Calculated properties

Formula; Space group; Case; Functional; Remark; Result; expt.
CdNiO2; R-3m; neutral O vacancy, 32-atom cell; LDA; doubtful: the moment doesn't fit the electron count, so bands are partly filled on this k-mesh; "net spin magnetic moment per cell 0.876 Bohr magnetons; max. atomic spin moment ms 1.429 Bohr magnetons"; -
tetragonal Si7Ge; P-42m; Ga at the Si position (Ga_{Si}) (site 3 of 3), biaxial ε∥ = +2.4% on (001), doping level 1/28; LDA; -; theoretical gap between the highest occupied and lowest unoccupied levels 0.000 eV; -
orthorhombic ZnCd4S3Se2 (100); Imm2; film thickness 8.2 Å; r2SCAN; doubtful: it includes the strain energy of another functional's geometry; surface energy 0.38 J/m2; -
monoclinic ZrHfSe2Te2; Pm; neutral Se self-interstitial (Se_{i}), 24-atom host supercell, chemical potentials taken from the elemental phases; rev-vdW-DF2; doubtful: it includes the strain energy of another functional's geometry; E_form 2.46 eV; -
trigonal Sn2GeSi; P3m1; neutral missing Si atom (V_{Si}) (next to 1 Ge and 3 Sn), cell size N_atoms = 32; r2SCAN; -; electronic density of states near the Fermi level (within about 0.4 eV) 0.194 states/eV per atom; -
Ca3PbF8; Pm-3m; O substituting for F, 1 in 16; HSE06@PBE; -; "theoretical widest gap in the density of states around EF 4.083 eV; theoretical gap between the highest occupied and lowest unoccupied levels 1.856 eV; net spin magnetic moment per cell 1 Bohr magnetons; max. atomic spin moment ms 0.284 Bohr magnetons"; -
Ni; Fm-3m; (001) surface, 5.3 Å film; LDA; doubtful; total density of states (TDOS) at EF 1.800 states/eV per atom; -
tetragonal LaSi2TaO8 (100); I-4m2; film thickness 10.3 Å; SevenNet-0 (machine-learned potential); -; surface energy 0.37 J/m2; -
monoclinic AlIn2N2As; Cm; -; r2SCAN; -; "D_calc 5.675 g/cc; mean distance to the closest neighbouring atom 2.096 Å; a-axis length 13.29 Å; lattice constant b 3.724 Å; c-axis lattice parameter 8.830 Å; cell angle beta (conventional cell) 105.7 degrees"; -
tetragonal Al6WTi; P4/mmm; Fe at the W position (Fe_{W}), 1 out of 4; r2SCAN; -; substitutional energy -0.12 eV; -
Th8Cd3Cu; P422; -; r2SCAN; -; cell volume per atom 28.7 A^3/atom; -
tetragonal titanium nickel tin; I-4m2; Cu at the Ni position (Cu_{Ni}), biaxial ε∥ = +0.75% on (001), doping level 1/8; PBE; -; "a-axis length 4.238 Å; c-axis lattice parameter 5.940 Å; mean dopant-site bond length (CN = 8) 2.626 Å; lattice volume change on a per-atom basis 0.349 %"; -
Cr3InO4Cl4; -; freestanding sheet; r2SCAN; doubtful; ionization potential (IP) 6.36 eV; -
tetragonal NiPdGe (100); P4/nmm; film thickness 9.0 Å; PBE; doubtful: it includes the strain energy of another functional's geometry; surface energy 1.57 J/m2; -
O'3-NaNiO2; C2/m; (100) surface, 5.0 Å film; r2SCAN; -; "mean distance to the closest neighbouring atom 1.923 Å; film thickness t from the outermost nuclear positions 4.857 Å; separation of the closest pair of atoms 1.814 Å"; -
trigonal ScGe2SbSe5; P3m1; Ga at the Ge position (Ga_{Ge}) (site 2 of 2), x_Ga = 12.5%; rev-vdW-DF2; -; "a-axis length 3.950 Å; c-axis lattice parameter 16.03 Å; mean dopant-site bond length (CN = 6) 2.834 Å; lattice volume change on a per-atom basis -0.273 %"; -
trigonal MoSSe; P-3m1; freestanding sheet, 2-layer; r2SCAN; -; ionization potential (IP) 4.68 eV; -
InGaN2; P3m1; (11-20) surface, 10.1 Å film; PBEsol; -; ionization potential (IP) 5.43 eV; -
zinc blende ZnS; F-43m; -; HSE06@PBE; -; "theoretical widest gap in the density of states around EF 3.551 eV; theoretical gap between the highest occupied and lowest unoccupied levels 3.551 eV"; band gap = 3.6 eV (sphalerite)
nickel orthosilicate spinel; -; Bi at the Si position (Bi_{Si}), 1 out of 4; PBEsol; doubtful; substitutional energy 5.66 eV; -
Si2GeSn; P3m1; neutral Sn-on-Ge antisite, 36-atom cell; LDA; -; electronic density of states near the Fermi level (within about 0.4 eV) 0.067 states/eV per atom; -
orthorhombic Ca2Li2SbAs; Pmm2; -; PBE; -; cell volume per atom 24.0 A^3/atom; -
InGaSc2O6; Cm; -; PBEsol; doubtful: it includes the strain energy of another functional's geometry; enthalpy of formation -2.62 eV/atom; -
trigonal Zn3Au2Cu7; P321; -; PET-OMAD-S (machine-learned potential); -; bulk elastic modulus 137 GPa; -
hexagonal CuCo (11-20); P-6m2; film thickness 4.9 Å; PBEsol; -; work function 4.54 eV; -
orthorhombic niobium(V) oxide; Pbam; -; PBE; -; enthalpy of formation -2.67 eV/atom; Nb2O5 (phase not stated): formation enthalpy = -1900 kJ/mol, or -2.8 eV/atom (298 K)
MoCrRe2O12; -; freestanding sheet; PBE; -; theoretical electronic band gap 0.00 eV; -
triclinic SnZrGe2O8; P-1; -; PBE; doubtful: the cell and its end members may not have kept one structure; energy of mixing ΔE_mix (reference states: SnGeO4 and ZrGeO4, both in space group P21/c) -3.433 meV per atom; -
hcp manganese (0001); P6_3/mmc; film thickness 8.0 Å; PBE; doubtful; work function 5.01 eV; Mn (I-43m): work function = 4.1 eV (photoelectric)
RbAuS; Cmcm; -; PBEsol+D3(BJ); -; cell volume per atom 26.7 A^3/atom; volume = 29.63 Å³/atom (diffraction)
monoclinic niobium diphosphide (100); C2/m; film thickness 7.7 Å; PET-MAD-S 1.6 (machine-learned potential); -; surface energy 2.21 J/m2; -
delafossite CoPdO2; R-3m; -; LDA; -; cell volume per atom 9.8 A^3/atom; -